{"compound": "monoclinic Mg₂ZnO₃", "space_group": "P2/m", "method": "HSE06@PBE", "calculated largest energy gap near the Fermi level [eV]": 4.570, "calculated energy separation between the highest filled and lowest empty states [eV]": 4.570}
{"compound": "monoclinic Ge₃Sn₄Si", "space_group": "Cm", "method": "GFN1-xTB (tight binding)", "alloy formation enthalpy from the Cm parent compounds Ge₃Si₅ and Ge₃Sn₅ [meV atom⁻¹]": 6.335}
{"compound": "Cu2NCl", "space_group": "C2", "system": "(100) surface, 9.5 Å film", "method": "PBEsol", "EA [eV]": 5.63}
{"compound": "Mo2Ta2S7Se", "space_group": "P3m1", "system": "Cl substituting for S (site 7 of 7), 1 in 21", "method": "LDA", "remark": "doubtful", "N(E) within ~0.4 eV of E_F [states/eV per atom]": 0.305}
{"compound": "rhombohedral Mg₄SSe₃", "space_group": "R3m", "system": "Cl at the Se position (site 1 of 3), on 1 of 12 sublattice sites", "method": "LDA", "substitutional energy [eV]": 0.85}
{"compound": "Ge2Sc2Se5", "space_group": "P-3m1", "system": "sheet, 1 layer", "method": "LDA", "EA [eV]": 5.17}
{"compound": "orthorhombic CoPt₂Si₆", "space_group": "Immm", "method": "PW91", "volume [Å³/atom]": 15.2}
{"compound": "Ga4P3As", "space_group": "P3m1", "method": "PBE", "a [Å]": 3.925, "lattice parameter c [Å]": 12.93}
{"compound": "In3As2Sb", "space_group": "P3m1", "system": "(11-20) surface, 4.4 Å film", "method": "PBE", "EA [eV]": 3.40}
{"compound": "tetragonal SrCu₂O₂", "space_group": "I4₁/amd", "system": "N at the O position, x_N = 12.5%", "method": "PBE", "cell spin magnetic moment [μ_B]": 1, "largest local spin magnetic moment μ_spin [μ_B]": 0.255}
{"compound": "tetragonal TiAgAl₂", "space_group": "P4/mmm", "method": "r2SCAN+D3(BJ)-ATM", "N(E) within ~0.2 eV of E_F [states/eV per atom]": 0.483, "mean carrier speed at the Fermi energy [10⁵ m/s]": 4.491, "G_H [GPa]": 56.37, "E_Hill [GPa]": 146.3, "elastic constant C11 [GPa]": 212.6, "elastic constant C12 [GPa]": 50.35}
{"compound": "MgZn5O6", "space_group": "Cm", "method": "SevenNet-0 (machine-learned potential)", "volume [Å³/atom]": 12.4}
{"compound": "beta-AlCo", "method": "optB88-vdW", "B_0 [GPa]": 182, "experiment": "bulk modulus 162 GPa"}
{"compound": "monoclinic Co₅Ge₂Si₃", "space_group": "C2/m", "method": "r2SCAN", "N(E) within ~0.2 eV of E_F [states/eV per atom]": 0.335, "spin polarization ratio near the Fermi energy [%]": -3.55, "largest local spin magnetic moment μ_spin [μ_B]": 0.928}
{"compound": "wurtzite GaN", "space_group": "P63mc", "system": "(10-10) surface, 8.4 Å film", "method": "PBE+D3", "EA [eV]": 3.97, "experiment": "electron affinity 4.06 eV ((10-10) face, scanning tunnelling spectroscopy in vacuum)"}
{"compound": "lime (calcium oxide)", "system": "(0 0 1) surface plane, thickness t = 14.5 Å", "method": "LDA", "EA [eV]": 1.02, "experiment": "CaO (Fm-3m): electron affinity 0.8 eV (approximate)"}